DFT results

Compound & Symmetry & System & Functional & Remark & Result & observed \\
\hline
MnPd$_{72}$Si$_{23}$ & P1 & - & GGA-PBEsol & the magnetic order is undecided & net magnetization 0.0 Bohr magnetons per atom & - \\
LaNi$_2$P$_2$ & I4/mmm & - & GGA-PBEsol & - & incompressibility 138 GPa & - \\
NdMoBO6 & P21/c & - & r²SCAN & - & incompressibility 85 GPa & - \\
Cu$_2$HgSe$_3$ & Cc & neutral vacant Se site (Va$_\text{Se}$) & r2SCAN+rVV10 & - & vacancy-induced Δμ$_{tot}$ 0.00 μB & - \\
Rb$_3$OI & P6$_3$/mmc & - & r2SCAN+rVV10 & - & ρ 3.87 g/cm3; signed distance to the hull of all other phases (positive above) -6 meV atom⁻¹; crystal binding energy relative to isolated atoms 2.75 eV/atom & - \\
Pd$_{13}$B$_2$ & P$\bar{1}$ & (110) surface plane & r²SCAN & - & electron work function 4.5 eV & - \\
KAsSe2 & Cc & - & r²SCAN & - & G 8 GPa; modulus of elasticity in tension 19 GPa & - \\
Ge$_2$VO$_6$ & P4$_2$/mnm & - & r2SCAN+U & - & maximum magnetic moment on an individual atom 0.82 μB; net magnetization 0.00 T; energy by which FM order is favored over the best competing order -7.5 meV per magnetic atom & - \\
La$_4$WSi$_5$O$_{18}$ & P1 & spin polarization neglected & r²SCAN & - & V/N 14 Å³ per atom & - \\
VS & P6$_3$/mmc & - & r²SCAN & - & incompressibility 97 GPa & - \\
BaYCuSe$_3$ & Cmcm & - & HSE & - & V/N 26 Å³ per atom & - \\
NbNi$_4$ & Imma & (001) surface plane, spin polarization neglected & r²SCAN & - & electron work function 4.8 eV & - \\
TaTe$_2$Cl$_6$ & P$\bar{1}$ & neutral vacant Te site (Va$_\text{Te}$) & r2SCAN+rVV10 & - & vacancy-induced Δμ$_{tot}$ 0.00 μB & - \\
Rh$_3$Si$_4$ & Pnma & (201) surface plane & r²SCAN & - & E$_{surf}$ 1.7 J/m² & - \\
chalcopyrite CuAlTe$_2$ & - & - & HSE06+D3 & - & calculated minimum direct band gap 2.26 eV; calculated SOC-corrected band gap 2.05 eV; ρ 5.46 g/cm3; signed distance to the hull of all other phases (positive above) -46 meV atom⁻¹ & band gap = 2.06 eV, band gap = 2.06 eV (chalcopyrite, 300 K), density = 5.5 g/cm³ (chalcopyrite) \\
MoRu$_7$ & P$\bar{6}$m2 & - & r²SCAN & - & incompressibility 329 GPa & - \\
Dy$_2$Ir$_2$Sn & C2/c & (11$\bar{1}$) surface plane & r²SCAN & - & electron work function 3.6 eV & - \\
LaRu$_4$Sb$_{12}$ & Im$\bar{3}$ & (100) surface plane & r²SCAN & - & E$_{surf}$ 0.9 J/m² & - \\
langbeinite-type Ba$_2$Zr$_2$Si$_3$O$_{12}$ & - & - & DD-RSH-CAM with spin-orbit coupling & - & calculated VBM–CBM gap 8.1 eV & - \\
Ba$_4$O$_3$(OH)$_2$ & P$\bar{3}$m1 & - & r²SCAN & - & incompressibility 43 GPa & - \\
Cu$_2$WO$_4$ & P$\bar{1}$ & - & the study of doping limits (r2SCAN, against HSE06's band edges) & - & n-type doping limit (E$_{CBM}$ − E$_F$) 1.071 eV; p-type doping limit above the VBM 0.06 eV & - \\
Sc2TaCo5B2 & P4/mbm & - & r²SCAN & - & ρ 8.31 g/cm3; signed distance to the hull of all other phases (positive above) 27 meV atom⁻¹; crystal binding energy relative to isolated atoms 5.63 eV/atom; density of states at the Fermi energy 0.30 per eV per atom & - \\
chernovite (YAsO$_4$) & - & (100) surface plane & HSE06, as a correction to r2SCAN+rVV10 & - & HSE06-calculated ionization energy (IE) 9.04 eV; E$_{vac}$ − E$_{CBM}$ (HSE06, most stable face) 2.91 eV & - \\
CaTi$_2$Rh$_3$ & P4/mmm & - & r²SCAN & - & ρ 7.43 g/cm3; signed distance to the hull of all other phases (positive above) -17 meV atom⁻¹; crystal binding energy relative to isolated atoms 5.37 eV/atom; density of states at the Fermi energy 0.63 per eV per atom & - \\